Computed values

Within BLYP, the (110) surface of MgMnAu2 (P4/mmm) (11.3 Å film) is found to have a computed band-gap energy of 0.00 eV.

Nb$_{3}$WMo$_{8}$(001) (#71) (9.5 Å slab) was studied in DFT-PBEsol, where its computed band-gap energy equals 0.00 eV.

Within DFT-HSE06, HfNi5 (F-43m) is found to have a computed band-gap energy of 0.00 eV.

Within r2SCAN+D3(BJ), a free-standing 2D crystal of PtS$_{2}$ (#186) (layer count 4) is found to have a computed band-gap energy of 1.12 eV. In experiments on PtS2 (1T layered, P-3m1), the band gap is 1.03 eV (few layers, film, 3.8 nm, 77 K, STS).

The (100) surface of Pd2CuAl (I4/mmm) (8.0 Å film) was studied in DFT-HSE06, where its computed band-gap energy equals 0.00 eV.

Ta$_{7}$NbC$_{4}$ (#6) was studied in AM05, where its computed band-gap energy equals 0.00 eV.

Within DFT-PBEsol, the (10-10) surface of Cr2Al (P-3m1) (14.1 Å film) is found to have a computed band-gap energy of 0.00 eV.

TiS3 (Cmcm) was studied in HSE06+D3, where its computed band-gap energy equals 0.99 eV. Experiment gives TiS3 (P21/m) a band gap of 1.3 eV.

Within TM, a sheet of ZrS2IBr (P-1) (2 layers) is found to have a computed band-gap energy of 1.46 eV.

Within DFT-PBEsol, Zn$_{4}$SSe$_{3}$(11$\bar{2}$0) (#156) (9.8 Å slab) is found to have a computed band-gap energy of 2.10 eV.

Within HISS, Cu$_{2}$SiSe$_{3}$(100) (#36) (17.2 Å slab) is found to have a computed band-gap energy of 2.44 eV.

Within DFT (LDA), Heusler TiCo$_{2}$Si is found to have a computed band-gap energy of 0.00 eV.